Computed values

GaAlB2As4 (#46) was studied in TPSSh (remark: doubtful: it includes the strain energy of another functional's geometry), where its configurational energy (Amm2 ordering taken as zero) equals 16.33 meV/atom.

Within PET-OMAD-S+D3(BJ) (machine-learned potential), MgHgZnS3 (#156) is found to have a Voigt–Reuss–Hill shear modulus of 19.13 GPa, a VRH-averaged elastic modulus E of 52.37 GPa, an elastic stiffness coefficient c11 of 96.08 GPa, an elastic stiffness coefficient c12 of 53.19 GPa, an elastic stiffness coefficient c13 of 47.88 GPa and an elastic stiffness coefficient c33 of 110.3 GPa.

Within SCAN+rVV10, AgScInAl (#47) (uniaxial [010] strain of +1.5%) is found to have a V/N of 19 Å³/atom.

Ca2CdSeO6 (Fm-3m) was studied in HSE06 (remark: doubtful: the cell is unstable against strain in DFT), where its elastic stiffness coefficient c11 equals 274.6 GPa, its elastic stiffness coefficient c12 equals 81.79 GPa and its elastic stiffness coefficient c44 equals -70.18 GPa.

Within PET-MAD-S 1.6 (machine-learned potential), Cs2HfClBr5 (#107) (remark: without LO-TO splitting) is found to have a maximum zone-center phonon frequency (no LO-TO splitting) of 289 1/cm.

CdHgZn3Se5 (R3m) was studied in MACE-MPA-0 (machine-learned potential), where its elastic stiffness coefficient c44 equals 14.54 GPa, its polycrystalline Poisson's ratio ν (Hill average) equals 0.336, its longitudinal sound speed in the polycrystalline material equals 3.548 km/s, its aggregate shear-wave velocity VS equals 1.763 km/s and its Debye temperature from elastic wave velocities equals 198.1 K.

Within r²SCAN, BiTeSe3 (#11) (under 2 GPa pressure) is found to have a theoretical band gap of 0.0 eV.

Within PBEsol, TaV6 (#139) is found to have a lowest zone-center optical phonon frequency (negative if imaginary) of 43.85 1/cm.

Within PET-OMat-S (machine-learned potential), CrTi2HfC2N2 (#8) (Cm site ordering, fraction of unlike pairs = 54%) is found to have an energy per atom referenced to the Cm-ordered phase with 29% unlike pairs of -8.154 meV/atom.

COTe (#160) (under 1 GPa pressure) was studied in HLE17 (remark: doubtful), where its average electron effective mass equals 1.41 m0.

Within PBEsol, Hf6P2As (#189) is found to have an average DOS within approximately ±0.2 eV of the Fermi level of 0.680 states/eV per atom.

Within r2SCAN+D3(BJ), C3H5As3O8 (Cmc21) is found to have a direction-averaged hole mass mh (harmonic mean) of 2.010 m0.

MnPd (#123) (under 12 GPa pressure) was studied in HSE06 (remark: not the ground state), where its average DOS within approximately ±0.2 eV of the Fermi level equals 0.275 states/eV per atom, its spin polarisation near the Fermi level equals -21.91 % and its highest spin moment of any atom equals 4.361 μ_B. When MnPd (CuAuI type, P4/mmm) at ambient pressure is measured, the ordered moment is 4.4 μB (for Mn, 298 K, neutron diffraction).

C10H2F4O2S (#2) (under 2 GPa pressure) was studied in rVV10, where its V/N equals 10 Å³/atom. As measured, C10H2F4O2S (P-1) at ambient pressure has a volume of 11.88 Å³/atom (120 K, diffraction).

Within r²SCAN, Fe2PtAlC (P4/mmm) (on the lattice of Fe2NiAlC) is found to have a magnetic moment per atom of 0.7 Bohr magnetons per atom.

Mn5B2 (#15) (uniaxial [010] strain of +2%) was studied in PBEsol, where its V/N equals 9 Å³/atom.

HfZrVTe6 (#8) (spins antiparallel between neighbouring (001) planes) was studied in HSEsol, where its highest spin moment of any atom equals 2.048 μ_B.

Mn2Co2Ni3 (#65) was studied in HSE06 (remark: not the ground state; doubtful: it includes the strain energy of another functional's geometry), where its E_f equals -0.1 eV atom⁻¹.

PtPd2Zn6 (#12) (biaxially strained by -2.25% in the (001) plane, cell otherwise fixed) was studied in LDA, where its average DOS within approximately ±0.2 eV of the Fermi level equals 0.255 states/eV per atom.

LiCuBi2Se4 (#10) was studied in evGW@r2SCAN, where its theoretical band gap equals 0.2 eV.

ordered Sn0.25Si0.75O2 (#5) was studied in PBEsol, where its lowest zone-center optical phonon frequency (negative if imaginary) equals 62.19 1/cm, its orientationally averaged electronic relative permittivity εr,∞ equals 2.524 and its n_avg (long-wavelength limit, mean over directions) equals 1.589.

Within rVV10, C12H4I4O2S4 (#2) (under 1.5 GPa pressure) is found to have a lowest zone-center optical phonon frequency (negative if imaginary) of 43.30 1/cm.

GeH2Br2 (#15) was studied in GW (G0W0@HSE06), where its theoretical band gap equals 7.2 eV.

Within PBEsol+DMFT, NbW2Ge2Si4 (#42) is found to have a maximum long-time d-shell magnetic moment in the paramagnetic phase of 0.074 μ_B, a highest instantaneous on-site magnetic moment of the d electrons of 1.700 μ_B and a m*/m_band of 1.032.